DFT results

With revTPSS, we obtain for Ba4SO3 (P-43m) a volume per atom of 29 Å³ per atom.
In experiments on NiMoBa2O6 (Fm-3m), the volume is 13.03 Å³/atom (diffraction). With r2SCAN, we obtain for double perovskite NiMoBa2O6 (Fm-3m) (remark: not the ground state) a volume per atom of 13 Å³ per atom.
With SevenNet-0 (machine-learned potential), we obtain for CaOF (C2/m) (+3.6% biaxial strain in the (001) plane) a volume per atom of 14 Å³ per atom.
Calculations on Co6N (P-31m) (spins ferromagnetic) with PBEsol yield a volume per atom of 10 Å³ per atom.
With HSE06, we obtain for Ti6C3N (C2) a volume per atom of 12 Å³ per atom.
Calculations on Cu4Ti2HfSi4 (Imm2) (+0.5% biaxial strain in the (010) plane) with PBEsol yield a volume per atom of 14 Å³ per atom.
Calculations on PtRu2W (Amm2) (-2% biaxial strain in the (001) plane) with revTPSS yield a volume per atom of 14 Å³ per atom.
Calculations on OsTaP (Pnma) with PBEsol yield a volume per atom of 14 Å³ per atom.
Calculations on Zn4O3Te (I-42m) with CAM-B3LYP yield a volume per atom of 15 Å³ per atom.
Experiment gives NiSi (Pnma) a volume of 12.09 Å³/atom (diffraction). Calculations on NiSi (P21/c) with r2SCAN yield a volume per atom of 12 Å³ per atom.
Calculations on Pd2Ge (P4/nmm) with r2SCAN-L yield a volume per atom of 16 Å³ per atom.
With PBEsol, we obtain for AlGaPd2Zn4 (P-6m2) a volume per atom of 15 Å³ per atom.
Calculations on MnTiTe4 (C2/m) (-1.6% biaxial strain in the (100) plane) with rev-vdW-DF2 yield a volume per atom of 26 Å³ per atom.
Calculations on CrVTi3N5 (R3m) with HSE06 (remark: doubtful) yield a volume per atom of 9 Å³ per atom.
With PBEsol, we obtain for MnNi3Y2Ge4 (P-4m2) a volume per atom of 16 Å³ per atom.
With HSE06, we obtain for Ti2WHfSi4 (Pmm2) (at 3 GPa) a volume per atom of 15 Å³ per atom.